Calculated properties

ZrRu4Ga3 (P4/mmm, #123) | DFT (PBEsol) | ΔEf -0.46 eV/atom
CaLuGaSi (Amm2, #38) | r2SCAN meta-GGA | volume 22.7 Å³/atom
lutetium vanadate (P2/c, #13) | DFT (PBEsol) | mean distance between the lutetium site and the 6 closest atoms 2.270 Å
HfPb2GeO8 (Cmm2, #35) | HSE06 hybrid DFT | calculated lowest direct bandgap 1.760 eV
Na2In2OSe3 (C2), on the lattice of Na2Ga2OSe3 | r2SCAN meta-GGA | calculated lowest direct bandgap 1.863 eV
YAlP2 (P3m1, #156) | r2SCAN meta-GGA (remark: doubtful) | hole conductivity effective mass (directional harmonic mean) 1.228 m₀
NiAlGe (P4/nmm) | MACE-MPA-0 (machine-learned potential) (remark: without LO-TO splitting) | top zone-centre optical mode 317 cm⁻¹
Cd4MgS4Se (R3m, #160) | PET-OMat-S (machine-learned potential) | elastic tensor component C44 15.20 GPa | VRH Poisson's ratio 0.347 | polycrystalline longitudinal elastic wave velocity vl 4.163 km s⁻¹ | aggregate shear-wave velocity VS 2.013 km s⁻¹ | Debye temperature derived from elastic moduli 226.6 K
MoReSi (P-62m, #189) | PBEsol+DMFT | highest long-lived on-site d-electron moment in the paramagnetic (PM) phase 0.114 μB | largest equal-time local magnetic moment of any d shell 1.754 μB | quasiparticle mass renormalization 1.080
Na3Ir3Se5S (Cm, #8) | PET-OMAD-S (machine-learned potential) | ΔEf -0.61 eV/atom
SrPdSb (P-6m2), +2% uniaxial strain along [1-100] | PET-OMAD-S (machine-learned potential) (remark: without LO-TO splitting) | top zone-centre optical mode 190 cm⁻¹
La4Mg3Ga (R-3m, #166), +3% [1-100] uniaxial strain | MACE-MPA-0 (machine-learned potential) | lowest optical phonon frequency at Γ (imaginary shown as negative) 54.61 cm⁻¹
Rb2NaP (P6_3/mmc, #194) | rSCAN | volume 33.8 Å³/atom
V3GaO8 (Cm, #8) | r2SCAN meta-GGA | volume 11.2 Å³/atom
Ag2O (P42/mnm) | DFT (PBEsol) | volume 15.2 Å³/atom; vs measured: Ag2O (Pn-3m): volume = 17.50 Å³/atom (diffraction)
SrAuZn2Sn (I4mm, #107) | WC | ΔEf -0.42 eV/atom